Sn₂Ag₃Li₃ in R3m, no. 160, +0.5% uniaxial strain along [1-100] / PBE+D3 / density of states within about 0.2 eV of the Fermi level 0.251 states/eV per atom
GaNi₄CuSe₈ in F-43m, no. 216, +1.5% biaxial strain in the (110) plane, other dimensions held / DFT-PBEsol (remark: doubtful) / mean in-plane stress, positive in tension 2.817 GPa
HfZrTi2O8 in C222 / DFT (r2SCAN) / formation energy -3.57 eV/atom
CoCr₃S₄Br₄, 2D slab / DFT (r2SCAN) / electron affinity 6.07 eV
PbMn in P2₁3, no. 198 / DFT-PBEsol / spin polarisation near the Fermi level -47.43 % / largest spin moment on one atom 3.220 μB
BiNaF₂Br₂ in P4mm, no. 99 / SevenNet-l3i5 (machine-learned potential) (remark: without LO-TO splitting) / highest zone-center phonon 263 cm-1
Al₃Pt₂Ti in P-3m1, no. 164 / MACE-MPA-0 (machine-learned potential) / lowest optical phonon at the zone centre (negative if imaginary) 43.44 cm⁻¹
Co₃Ru in Cmmm, no. 65 / MACE-MPA-0 (machine-learned potential) / lowest optical phonon at the zone centre (negative if imaginary) 91.85 cm⁻¹
D019 Al₃Y in P6₃/mmc, no. 194 / RPBE / lowest optical phonon at the zone centre (negative if imaginary) 120.5 cm⁻¹
CsCl-type HgLa / PET-OMAD-S (machine-learned potential) / volume 28.2 Å³/atom [experimental value: volume 28.25 Å³/atom (diffraction)]
HfBaS₃ in P4mm, no. 99, on the lattice of SrHfS3 / HSE06@PBE / calculated band gap 1.51 eV
Mg4Zn3O7 in Cm, +3% uniaxial strain along [001], other dimensions held / SevenNet-l3i5 (machine-learned potential) / energy relative to the unstrained cell 7.900 meV/atom / uniaxial stress, positive in tension 8.549 GPa
Pb₃Sn₃C₄Ge₂ in P3m1, no. 156, at 3 GPa / DFT (r2SCAN) / calculated band gap 0.00 eV
L12 InLa₃ / DFT (LDA) (remark: doubtful) / mean Fermi velocity 2.984 10⁵ m/s
MgZnO2 in R3m, +1.5% biaxial strain in the (0001) plane / GLLB-SC / calculated smallest direct gap 3.720 eV [experimental value: MgZnO2 (alloy, P63mc): band gap 4.5 eV (film)]
NbSiC2 in P3m1, P3m1 order with 12% unlike pairs / DFT-PBE / density of states within about 0.4 eV of the Fermi level 0.253 states/eV per atom / energy relative to the P63mc order -147.2 meV/atom